Computed values

| Crystal | Space group | Case | Theory | Remark | Result | observed |
|---|---|---|---|---|---|---|
| gallium monophosphide (GaP) | - | film with its surfaces parallel to the (110) planes, ~10 Å thick | DFT-PBE | - | conduction band minimum below the vacuum level 4.29 eV | - |
| GaAl4As5 | Imm2 | (100) surface, 8.1 Å film | DFT-PBE | doubtful: the k-points may have missed a band edge, or a crossing of bands | conduction band minimum below the vacuum level 4.08 eV | - |
| SrLaAlO4 | I4mm | Pb substituting for Al, 1 in 5 | PET-OMat-S+D3(BJ) (machine-learned potential) | - | substitution energy E<sub>sub</sub> 8.41 eV | - |
| ordered Ge<sub>0.5</sub>Si<sub>0.5</sub>O<sub>2</sub>(100) | Cmmm, No. 65 | thickness t = 15.2 Å | DFT (r2SCAN) | - | calculated band gap 3.56 eV | - |
| lanthanum nickel dicarbide (LaNiC<sub>2</sub>) | Amm2, No. 38 | - | r²SCAN+SOC | - | DOS within ~0.4 eV of E<sub>F</sub> 0.414 states/eV per atom | - |
| MoFeAl | I4mm | - | MACE-MPA-0 (machine-learned potential) | - | Voigt–Reuss–Hill shear modulus 78.35 GPa; Hill Young's modulus E<sub>H</sub> 209.2 GPa; elastic stiffness constant C<sub>11</sub> 299.0 GPa; elastic stiffness constant C<sub>12</sub> 159.9 GPa; elastic stiffness constant C<sub>13</sub> 181.3 GPa; elastic stiffness constant C<sub>33</sub> 261.8 GPa | - |
| Li2SrHfGe2 | P-62m | - | DFT-PBE | - | calculated E<sub>gap</sub> (HOMO-LUMO) 0.000 eV | - |
| ordered Cd<sub>0.5</sub>Zn<sub>0.5</sub>O(11-20) | P3m1, No. 156 | thickness t = 3.4 Å | HSE06@PBE | - | calculated band gap 2.92 eV | - |
| 4H-carborundum | - | gallium dopant on a silicon site (site 2 of 2), 1 of 16 replaced | DFT-PBEsol | - | lattice parameter a 3.086 Å; unit-cell edge length c 10.16 Å; avg. dopant–NN distance (4 neighbors) 1.989 Å; atomic volume change ΔΩ/Ω<sub>0</sub> 1.151 % | - |
| iron palladium (FePd) | R-3m, No. 166 | (11-20)-oriented surface, thickness t = 6.8 Å | DFT (LDA) | doubtful: it includes the strain energy of another functional's geometry | specific surface energy 2.38 J m-2 | - |
| hexagonal close-packed elemental lead(10-10) | - | thickness t = 14.9 Å | MEAM (force field) | - | specific surface energy 0.37 J m-2 | Pb (fcc, Fm-3m): mean surface energy 0.56 J/m² |
| Pt<sub>3</sub>Ga<sub>7</sub> | Im-3m, No. 229 | neutral native platinum interstitial, periodic cell with 40 atoms | DFT (r2SCAN) | - | DOS within ~0.4 eV of E<sub>F</sub> 0.251 states/eV per atom | - |
| ordered InP<sub>0.75</sub>Sb<sub>0.25</sub> | P-43m, No. 215 | neutral antisite antimony on the phosphorus sublattice, relative to the pure elements, supercell of 32 atoms | DFT (LDA) | doubtful: it includes the strain energy of another functional's geometry | defect formation enthalpy ΔH<sub>f</sub> 0.08 eV | - |
| GaAlBAs<sub>3</sub> | C222<sub>1</sub>, No. 20 | - | DFT-PBE | - | calculated largest spacing between adjacent energy levels near the Fermi level 1.115 eV; calculated E<sub>gap</sub> (HOMO-LUMO) 1.115 eV | - |
| mohite (dicopper tin trisulfide) | - | (010)-oriented surface, thickness t = 17.4 Å | DFT-PBE | doubtful: the gap is so narrow that the bands may be crossed or inverted | calculated direct gap E<sub>g</sub>,dir 0.023 eV | - |
| barium dihydride (BaH<sub>2</sub>) | Fm-3m, No. 225 | strontium dopant on a barium site, 1 of 16 replaced | DFT-PBEsol | - | substitution energy E<sub>sub</sub> -0.10 eV | - |
| wurtzite indium monoantimonide(11-20) | - | thickness t = 7.0 Å | DFT-PBE | - | ionisation energy 4.91 eV | InSb (F-43m): ionisation energy 4.9 eV |
| CdTeMoO6 | P-421m | sheet, 1 layer | PET-OMat-S+D3(BJ) (machine-learned potential) | - | cleavage energy E<sub>cl</sub> 0.54 J m-2 | - |
| GeSi<sub>2</sub>(010) | Imma, No. 74 | 5.8 Å slab, dangling bonds saturated with H | DFT-PBEsol | - | calculated band gap 1.30 eV | - |
| lonsdaleite (C) | P63/mmc | (10-11) surface, 12.5 Å film, hydrogen-capped | DFT-PBE | - | conduction band minimum below the vacuum level 0.86 eV | - |
| ordered WS<sub>0.5</sub>Se<sub>1.5</sub> | Pmc2<sub>1</sub>, No. 26 | - | PBE+D3(BJ) | - | calculated band gap 0.84 eV | - |
| CaPb | P4/mmm, No. 123 | - | DFT-PBE | - | calculated band gap 0.00 eV | - |
| MnFeCo<sub>3</sub>Ni<sub>3</sub> | P4mm, No. 99 | - | MACE-MPA-0 (machine-learned potential) | - | elastic stiffness constant C<sub>44</sub> 122.8 GPa; Voigt-Reuss-Hill Poisson ratio ν<sub>VRH</sub> 0.285 | - |
| In<sub>2</sub>GaSb<sub>3</sub> | P3m1, No. 156 | - | DFT-PBEsol | - | average volume per atom 32.6 Å³ per atom | - |
| boron monoarsenide (BAs) | P6<sub>3</sub>/mmc, No. 194 | 2D sheet, 1-layer slab | DFT (r2SCAN) | - | calculated band gap 1.00 eV | bulk BAs (zincblende, F-43m): band gap 1.83 eV (single crystal, UV-Vis transmission) |
| 3R-WS2 | R3m | sheet, 1 layer | DFT (LDA) | - | ionisation energy 5.94 eV | WS2 (R3m): ionisation energy 5.74 eV (film, 1 layer) |
| ordered SnS<sub>1.75</sub>Se<sub>0.25</sub> | R3m, No. 160 | arsenic dopant on a sulfur site (site 2 of 3), 1 of 14 replaced | DFT (LDA) | - | lattice parameter a 7.314 Å; unit-cell edge length c 17.79 Å; avg. dopant–NN distance (3 neighbors) 2.708 Å; atomic volume change ΔΩ/Ω<sub>0</sub> 0.093 % | - |
| BaSr2Zr2SnO9 | Cmmm | - | rigid-ion Morse (force field) | doubtful: the cell and its end members may not have kept one structure | alloy formation enthalpy from the Cmmm parent compounds Ba<sub>3</sub>Zr<sub>2</sub>SnO<sub>9</sub> and Sr<sub>3</sub>Zr<sub>2</sub>SnO<sub>9</sub> 1.189 meV per atom | - |
| TiSiGe | P2/c | (001) surface, 6.0 Å film | DFT-PBEsol | - | specific surface energy 1.91 J m-2 | - |
| ordered GaP<sub>0.4</sub>As<sub>0.6</sub> | R3m, No. 160 | sulfur dopant on a phosphorus site (site 2 of 2), 1 of 8 replaced | r²SCAN+D4+SOC | doubtful: it includes the strain energy of another functional's geometry | substitution energy E<sub>sub</sub> 0.56 eV | - |
| Zr<sub>3</sub>GeO<sub>8</sub> | I-42m, No. 121 | neutral zirconium vacancy defect (4-fold site), periodic cell with 24 atoms | DFT-PBEsol | - | total spin magnetic moment of the cell 4 Bohr magnetons; largest on-site spin moment 0.547 Bohr magnetons | - |
| NiCu<sub>2</sub>(110) | C2/m, No. 12 | thickness t = 9.9 Å | EAM (force field) | - | specific surface energy 2.56 J m-2 | - |